Computed values

According to DFT (PBEsol), Al₂CaBaO₅ (No. 8) (in the unit cell of SrCaAl₂O₅) has a calculated minimum direct band gap of 2.703 eV.
According to DFT (PBEsol), Au₅HfY₄ (No. 123) (in the unit cell of Y₄HfRh₅) has an electronic DOS in a window of about ±0.2 eV centered on the Fermi energy of 0.688 states/eV per atom.
According to mBEEF, Zr2PtNi (P21/m) has an electronic DOS in a window of about ±0.2 eV centered on the Fermi energy of 0.520 states/eV per atom.
At the DFT (PBEsol) level, bixbyite In₂O₃ (No. 206) shows an average volume per atom of 13 Å3/atom. Measurements on In2O3 (Ia-3) find a volume of 12.94 Å³/atom (diffraction).
According to HSE06 hybrid DFT, Na₂CsCl₃ (No. 164) has an electron effective mass m* of 0.43 mₑ.
At the optPBE-vdW level, IrU (No. 14) (+4.5% [010] uniaxial strain, lateral dimensions fixed) shows a magnetic moment of 0.8 Bohr magnetons per atom. When unstrained IrU (P21/c) is measured, the saturation moment per atom is 0.25 μB (2 K, magnetisation along the easy axis).
At the DFT (PBEsol) level, LaIrGe3 (I4mm) shows an electronic DOS in a window of about ±0.2 eV centered on the Fermi energy of 0.306 states/eV per atom.
At the HSE06 hybrid DFT level, La₄O₃ (No. 139) shows a calculated E_gap of 0.0 eV.
At the r²SCAN+D3(BJ) level, C22H24S4 (P-1) (remark: doubtful) shows an electron effective mass m* of 7.24 mₑ.
According to DFT (PBEsol), PdSc₂Sb₃ (No. 115) (-0.75% equibiaxial strain in (001)) has an average volume per atom of 22 Å3/atom.
At the r2SCAN meta-GGA level, AlHg₂AgSe₄ (No. 121) shows a ΔEf of -0.5 eV/atom.
At the r²SCAN+D3(BJ) level, SiSe2 (P21/c) shows a cell length a of 6.307 Å, a b lattice parameter of 16.98 Å, a c of 6.172 Å, a crystallographic density Dx of 3.804 g/cm^3, a mean distance to the closest neighbouring atom of 2.280 Å and a β angle of the conventional unit cell of 100.6 degrees. In experiments on SiSe2 (phase not stated), the density is 3.665 g/cm³.